DFT results

* Mg2OS (#59), at 4 GPa: r²SCAN lattice constant a 3.463 Å, lattice constant b 3.954 Å, lattice constant c 7.757 Å, density 3.023 g/cm³, mean distance to the nearest neighbour 2.121 Å, shortest distance from S to its first shell of neighbours 2.502 Å
* ZrSi2C3 (#44), +1.5% uniaxial strain along [010]: HSE06 lattice constant a 3.209 Å, lattice constant b 10.06 Å, lattice constant c 4.503 Å, density 4.190 g/cm³, mean distance to the nearest neighbour 1.930 Å, shortest distance from C to its first shell of neighbours 1.877 Å
* TiAl3-type Pd3In (I4/mmm), at 2.5 GPa: r²SCAN lattice constant a 4.102 Å, lattice constant c 7.490 Å, density 11.44 g/cm³, mean distance to the nearest neighbour 2.777 Å, shortest distance from Pd to its first shell of neighbours 2.777 Å, longest distance from Pd to its first shell of neighbours 2.900 Å; vs observed: Pd3In (I4/mmm) at ambient pressure: a = 4.1, c = 7.476 Å
* Ti6Al3C2N (Cm), -1.2% biaxial strain in the (010) plane: r²SCAN lattice constant a 5.178 Å, lattice constant b 9.131 Å, lattice constant c 6.988 Å, density 4.214 g/cm³, mean distance to the nearest neighbour 2.259 Å, shortest distance from C to its first shell of neighbours 2.073 Å
* Cu2ZrP2 (P-3m1), +1.5% uniaxial strain along [0001]: r²SCAN lattice constant a 3.786 Å, lattice constant c 6.251 Å, density 5.997 g/cm³, mean distance to the nearest neighbour 2.375 Å, shortest distance from P to its first shell of neighbours 2.296 Å, longest distance from P to its first shell of neighbours 2.693 Å
* Ta2O5 (tantalum pentoxide) (#65), +1.2% biaxial strain in the (100) plane: HSE06 lattice constant a 3.804 Å, lattice constant b 13.18 Å, lattice constant c 3.896 Å, density 7.516 g/cm³, mean distance to the nearest neighbour 1.939 Å, shortest distance from O to its first shell of neighbours 1.905 Å; vs observed: unstrained Ta2O5 (phase not stated): density 8.2 g/cm³ (given as specific gravity)
* ordered Hg0.5Zn0.5Se (#160): r²SCAN lattice constant a 4.169 Å, lattice constant c 41.45 Å, density 6.769 g/cm³, mean distance to the nearest neighbour 2.525 Å
* BiLaO2Se (#11), -3% uniaxial strain along [001]: r²SCAN lattice constant a 6.876 Å, lattice constant b 4.152 Å, lattice constant c 7.643 Å, density 7.252 g/cm³, mean distance to the nearest neighbour 2.452 Å, shortest distance from La to its first shell of neighbours 2.370 Å
* SnPbSSe (#166), -2% biaxial strain in the (0001) plane: r²SCAN lattice constant a 4.155 Å, lattice constant c 42.39 Å, density 6.869 g/cm³, mean distance to the nearest neighbour 2.952 Å, shortest distance from Sn to its first shell of neighbours 2.905 Å, longest distance from Sn to its first shell of neighbours 2.982 Å
* HgRb2F6 (#225): r²SCAN lattice constant a 8.632 Å, density 5.015 g/cm³, mean distance to the nearest neighbour 2.292 Å
* ordered MgSe0.5Te0.5 (#166), at 4 GPa: r²SCAN lattice constant a 3.955 Å, lattice constant c 19.40 Å, density 4.838 g/cm³, mean distance to the nearest neighbour 2.767 Å, shortest distance from Te to its first shell of neighbours 2.864 Å, longest distance from Te to its first shell of neighbours 2.864 Å
* half-Heusler IrHfAs: r²SCAN lattice constant a 6.099 Å, density 13.05 g/cm³, mean distance to the nearest neighbour 2.641 Å, mean distance from Hf to its 4 nearest neighbours 2.641 Å
* GaAsO4 (gallium arsenate) (#20): r²SCAN lattice constant a 7.043 Å, lattice constant b 7.051 Å, lattice constant c 7.171 Å, density 3.892 g/cm³, mean distance to the nearest neighbour 1.717 Å; vs observed: a = 7.059, b = 7.089, c = 7.098 Å (powder X-ray diffraction, on the paper's own axes); GaAsO4 (hexagonal, P3121): density 4.2 g/cm³ (calculated from X-ray cell)
* Sn2TiSe6 (#12): r²SCAN+rVV10 lattice constant a 13.88 Å, lattice constant b 3.741 Å, lattice constant c 9.078 Å, density 5.553 g/cm³, mean distance to the nearest neighbour 2.636 Å, β of the conventional cell 105.7 °
* Ni2YSi2 (#139), +1% biaxial strain in the (110) plane: r²SCAN lattice constant a 3.951 Å, lattice constant c 9.585 Å, density 5.825 g/cm³, mean distance to the nearest neighbour 2.441 Å, shortest distance from Ni to its first shell of neighbours 2.295 Å, longest distance from Ni to its first shell of neighbours 2.295 Å; vs observed: unstrained Ni2YSi2 (I4/mmm): a = 3.955, c = 9.568 Å (powder, X-ray diffraction)
* GeTe2 (germanium ditelluride) (#43): r²SCAN lattice constant a 13.56 Å, lattice constant b 25.96 Å, lattice constant c 7.822 Å, density 4.746 g/cm³, mean distance to the nearest neighbour 2.595 Å
* Cd2OS (I-42d): HSE06 lattice constant a 5.493 Å, lattice constant c 10.78 Å, density 5.574 g/cm³, mean distance to the nearest neighbour 2.293 Å, mean distance from Cd to its 2 nearest neighbours 2.212 Å
* PtMn2W (#123), +1.6% uniaxial strain along [110]: GGA-PBEsol lattice constant a 3.830 Å, lattice constant c 3.552 Å, density 15.58 g/cm³, mean distance to the nearest neighbour 2.612 Å, shortest distance from Mn to its first shell of neighbours 2.612 Å, longest distance from Mn to its first shell of neighbours 2.729 Å
* VP (P-6m2): r²SCAN lattice constant a 3.121 Å, lattice constant c 3.141 Å, density 5.131 g/cm³, mean distance to the nearest neighbour 2.391 Å, mean distance from V to its 6 nearest neighbours 2.391 Å; vs observed: VP (P63/mmc): density 5 g/cm³ (specific gravity)
* Mg4SiGeO8 (F-43m): r²SCAN lattice constant a 8.158 Å, density 3.988 g/cm³, mean distance to the nearest neighbour 1.812 Å
* InNiCoHf (#119): r²SCAN lattice constant a 4.424 Å, lattice constant c 6.261 Å, density 11.13 g/cm³, mean distance to the nearest neighbour 2.710 Å, mean distance from In to its 8 nearest neighbours 2.710 Å
* Sc2PbSnO6 (R3), +3% biaxial strain in the (0001) plane: HSE06 lattice constant a 5.697 Å, lattice constant c 14.37 Å, density 6.314 g/cm³, mean distance to the nearest neighbour 2.123 Å, shortest distance from Sn to its first shell of neighbours 2.094 Å, longest distance from Sn to its first shell of neighbours 2.131 Å
* HfZrN2O (I4mm), +1% uniaxial strain along [110]: r²SCAN lattice constant a 4.018 Å, lattice constant c 10.89 Å, density 5.926 g/cm³, mean distance to the nearest neighbour 2.024 Å, shortest distance from Hf to its first shell of neighbours 1.935 Å, longest distance from Hf to its first shell of neighbours 2.143 Å
* Cu2Ti (#63): r²SCAN lattice constant a 7.917 Å, lattice constant b 4.524 Å, lattice constant c 4.376 Å, density 7.415 g/cm³, mean distance to the nearest neighbour 2.561 Å